First-principles data

CaLa2Se4 (space group I-42d, tetragonal), in the unit cell of CaLa2S4 by r²SCAN => ⟨d_NN⟩ 2.914 Å, average of the 9 shortest interatomic distances from the Se site 3.115 Å
Ag2FBr (space group P4/nmm) by PET-MAD-S 1.6 (machine-learned potential) => atomic volume 20 A^3/atom
zinc-blende Si0.5Ge0.5, +1.6% isotropic strain within the (001) plane by PET-MAD-S 1.6 (machine-learned potential) => ΔE vs. the undeformed cell 4.477 meV per atom, average in-plane normal stress (+ tensile, − compressive) 2.010 GPa
PtNi3 (space group C2/m), spins ferromagnetic by GGA-PBE => atomic volume 12 A^3/atom
ordered ZnS0.5Se0.5 (space group P-4m2, tetragonal) by SevenNet-0 (machine-learned potential) => atomic volume 22 A^3/atom
PtCu3 (space group Pm-3m) by DFT-LDA => min. optical phonon freq. at Γ (imag. as negative) 149.7 cm^-1
Sb2Os2O7 (space group Fd-3m, cubic) by r²SCAN => formation energy per atom -1.1 eV per atom
In2NiAg (space group F-43m) by r²SCAN => atomic volume 18 A^3/atom
CePdBi (space group F-43m) by GGA-PBE => atomic volume 27 A^3/atom
W2Mo2Se3STe4, sheet by r²SCAN => conduction-band effective mass 0.50 m_0
CaZrIr6Si4 (space group P6/mmm, hexagonal), P = 6 GPa by GGA-PBE => DOS within ~0.4 eV of E_F 0.344 states/eV per atom
ordered Sn0.5Ge0.5Te2 (space group Cmc21, orthorhombic) by r²SCAN+rVV10 => calculated band gap 0.0 eV
CuInSiO4 (space group I212121, orthorhombic) by LAK => DOS within ~0.4 eV of E_F 0.455 states/eV per atom
orthorhombic GeS (space group Pnma, orthorhombic) by rev-vdW-DF2 => calculated band gap 1.1 eV [experimental value: band gap = 1.69 eV (orthorhombic layered, 80 K, optical absorption)]
anatase TiO2, +2% isotropic strain within the (001) plane by HSE => calculated smallest valence-to-conduction band gap at the same k-point 3.892 eV [experimental value: unstrained TiO2 (anatase, I41/amd): smallest direct gap = 3.98 eV (experiment quoted from earlier work)]
ZrSnHf2Si4O16 (space group Immm, orthorhombic), -1.2% isotropic strain within the (001) plane by HSE06@PBE => calculated smallest valence-to-conduction band gap at the same k-point 4.119 eV
CaMn2Sb2 (space group P-3m1, trigonal), P = 2 GPa by HSEsol => net magnetic moment μ 0.0 μB per atom
SnMgO2 (space group P21/m, monoclinic) by HSE06@PBE => calculated band gap 2.6 eV
LuGa2AlS6 (space group R3, rhombohedral) by r²SCAN => conduction-band effective mass 0.40 m_0
Ta2Nb2VMoN6 (space group P-6, hexagonal), +1% axial strain in the [0001] direction by GGA-PBEsol => atomic volume 11 A^3/atom
EuGeS3 (space group P-1, triclinic) by PBE+U => net magnetic moment μ 1.4 μB per atom
Ga3P2As (space group P3m1, trigonal), +1.8% shear, axes [1-100] and [0001] by GGA-PBEsol => calculated smallest valence-to-conduction band gap at the same k-point 1.161 eV
ScAsSe2Te (space group R3m, rhombohedral), in the unit cell of ScSbSe2Te by SCAN => calculated smallest valence-to-conduction band gap at the same k-point 0.851 eV
HgMg3S2Se2 (space group P3m1) by SevenNet-0 (machine-learned potential) => bulk modulus B 47 GPa
ordered Zn0.25Cd0.75S (space group Pm, monoclinic), P1 site ordering, fraction of unlike pairs = 42% by r²SCAN => atomic volume 24 A^3/atom
In4CN3 (space group Pm-3m, cubic) by GGA-PBEsol => theoretical density 8.321 g/cm³, ⟨d_NN⟩ 2.339 Å, a-axis length 4.679 Å, average of the 6 shortest interatomic distances from the In site 2.339 Å
ZnHfO3 (space group R3c, rhombohedral) by GGA-PBE => conduction-band effective mass 0.40 m_0
BaSrTi2O6 (space group Amm2), +3% biaxial strain in the (001) plane by PET-OMAD-S+D3(BJ) (machine-learned potential) => ΔE vs. the undeformed cell 23.31 meV per atom, average in-plane normal stress (+ tensile, − compressive) 9.810 GPa
Cr3TlTe3 (space group P63/m, hexagonal) by HSE => calculated band gap 0.0 eV
SiGe2C (space group P-4m2, tetragonal), +1.5% axial strain in the [100] direction by GFN1-xTB (tight binding) => calculated band gap 0.0 eV
SrSi2 (space group P-3m1, trigonal) by PET-OMAD-S (machine-learned potential) => formation energy per atom -0.4 eV per atom [experimental value: SrSi2 (I41/amd): formation enthalpy = -120.9 kJ/mol (298 K, Knudsen effusion mass spectrometry and weight loss)]
BaGeO3 (space group Amm2, orthorhombic), in the unit cell of BaSiO3 by HSE06@PBE => calculated smallest valence-to-conduction band gap at the same k-point 3.926 eV